formula	symmetry	case	method	remark	enthalpy of formation [eV per atom]	expt.
ScNi5Ga7	Imm2	-	BEEF-vdW	doubtful: it includes the strain energy of another functional's geometry	-0.40	-
La3Ir	Pnma	-	DFT-HSE06	doubtful: it includes the strain energy of another functional's geometry	-0.53	-
EuRu2As2	I4/mmm	-	PET-OMat-S (machine-learned potential)	-	-0.68	-
Sn4PtS10	C2/m	sheet, 1 layer	r2SCAN+D3(BJ)	-	-0.50	-
Pb2SeTe	Pmn21	-	DFT-HSE06	-	-0.52	-
ZrReS4	C2/m	atomically thin sheet, 1 ML	DFT (LDA)	doubtful: it includes the strain energy of another functional's geometry	-1.08	-
TiIrGa5	P4/mmm	-	BLYP	-	-0.27	-
Co2NiAgAl4	Cmmm	-	DFT-PBEsol	-	-0.47	-
Ba6Zn2HgIn3	Immm	-	r2SCAN-L	doubtful: it includes the strain energy of another functional's geometry	-0.39	-
Pb6S5	C2/m	-	DFT-r2SCAN	-	-0.53	-
InCu7O4	C2/m	-	DFT-r2SCAN	doubtful	-0.51	-
Zr4PdAg	P4/mmm	-	DFT-HSE06	doubtful: it includes the strain energy of another functional's geometry	-0.34	-
Nb2WGe2	P4/mbm	-	DFT (LDA)	-	-0.26	-
Hf3Pd2CuZn3	P-62m	-	DFT (LDA)	doubtful: it includes the strain energy of another functional's geometry	-0.46	-
Pb5SnSe6	P2/m	-	DFT-r2SCAN	-	-0.63	-
Sc2S2BrI	Pmm2	-	SevenNet-0 (machine-learned potential)	doubtful: it includes the strain energy of another functional's geometry	-1.83	-
hexagonal Ta2N	P-31m	-	N12	doubtful: it includes the strain energy of another functional's geometry	-0.90	formation enthalpy = -270.7 kJ/mol (298.15 K, combustion bomb calorimetry)
CoTeMoO6	P21212	-	DFT-r2SCAN	not the ground state; doubtful: it includes the strain energy of another functional's geometry	-1.56	-
Ba2Mg2Au2Si3Ge	C2	-	OFR2	doubtful: it includes the strain energy of another functional's geometry	-0.50	-
CsRh2As2	I4/mmm	-	vdW-DF	doubtful: it includes the strain energy of another functional's geometry	-0.55	-
MgCd5Y3Ag3	Imm2	-	DFT-r2SCAN	-	-0.29	-
WCrB	Pnma	-	MACE-MPA-0 (machine-learned potential)	-	-0.36	-
HfTi2Te3	P-62c	-	r2SCAN+rVV10+SOC	-	-0.75	-
K4CdP2	R-3m	-	PBEsol+D3(BJ)	-	-0.34	-
Ca3Cu2O4Br2	I4/mmm	-	rVV10	-	-2.09	-
Sc3Pd2AlGa3	P-6	-	DFT-PBEsol	-	-0.78	-
Cs2LiSb	Cmcm	-	SG4	doubtful: it includes the strain energy of another functional's geometry	-0.42	-
TiSTe	R-3m	-	MS-PBEl	doubtful: it includes the strain energy of another functional's geometry	-1.04	-
NaLiZnO2	C2/m	-	DFT (LDA)	doubtful: it includes the strain energy of another functional's geometry	-1.80	-
AgCd2GaSe4	I-42m	-	MACE-MPA-0 (machine-learned potential)	-	-0.55	-
KZnP	P-6m2	-	r2SCAN+rVV10	-	-0.57	-
TaV4S8	C2/m	-	DFT-r2SCAN	-	-1.17	-